r2SCAN+SOC gives Au1 Ti2 W1 (Ama2) (remark: doubtful: the average over energy may be far from the value at the Fermi level itself, and can even change the other way) a DOS near EF (about ±0.2 eV) of 0.666 states/eV per atom.

PBEsol gives Cu1 S1 (P6_3mc) (ε_biax = +1.2% in the (0001) plane) a softest optical mode frequency at q = 0 (negative if unstable) of 22.20 1/cm.

optPBE-vdW gives Nb1 Ru6 Si4 W1 (I4/mmm) (pressurized to 6 GPa) a cell volume per atom of 13.4 Å3/atom.

optPBE-vdW gives C1 Ti2 (P-31m) a DOS near EF (about ±0.2 eV) of 1.082 states/eV per atom.

MEAM (force field) gives Ni1 Pt7 (Fm-3m) (ε_biax = -1% in the (001) plane) an E(ε) − E(0) of 2.433 meV atom⁻¹ and a direction-averaged in-plane stress σip (positive for tension) of -2.745 GPa.

WC gives kesterite-type Cu2ZnSnS4 (+3% [001] uniaxial strain) an E(ε) − E(0) of 2.987 meV atom⁻¹ and a σ (uniaxial, tension positive) of 1.641 GPa.

PET-OMat-S+D3(BJ) (machine-learned potential) predicts that grumiplucite (HgBi2S4) (C2/m) has a cell volume per atom of 24.9 Å3/atom. As measured, it has a volume of 25.32 Å³/atom (diffraction).

PBEsol predicts that Nb3Co4Cu (I4/mmm) (on the lattice of Nb3Ru4Cu) (remark: without LO-TO splitting) has a maximum zone-center phonon frequency (no LO-TO splitting) of 195 1/cm.